Computed values

DFT (LDA) gives MnGeN2 [P3m1] (-1% biaxial strain in the (0001) plane) (remark: not the ground state) a magnetization M of 0.5 μB per atom.

DFT (PBEsol) predicts that Sc₃InN₄ (scandium indium nitride) [C2/c] has a volume of 12 A^3/atom.

DFT (PBE) gives cubic LAO [Pm3̄m] (+1% (001) biaxial strain) a volume of 11 A^3/atom. When unstrained LaAlO3 (Pm-3m) is measured, the volume is 11.08 Å³/atom (diffraction).

HSE06@PBE predicts that LiAuO₂ (lithium gold oxide) [C2/c] has a calculated Eg^dir of 3.020 eV.

DFT (PBE) predicts that MgCu3S4 [P4mm] (at 12 GPa) has a volume of 15 A^3/atom.

PBE+D4 gives a 2D form of bismuth(III) sulfide a VBM depth below vacuum of 6.4 eV.

DFT (PBE) predicts that MgZn₂S₃ (magnesium zinc sulfide) [P3m1] (at 2 GPa) has a cell parameter a of 3.871 Å, a unit-cell parameter c of 9.509 Å, a ρ of 3.381 g/cc, a mean nearest-neighbour distance of 2.352 Å and a mean distance between the sulfur site and the 4 closest atoms of 2.373 Å.

DFT (PBEsol) predicts that Zr₂HfSiO₈ [Pmm2] has an E_form of -3.1 eV atom⁻¹.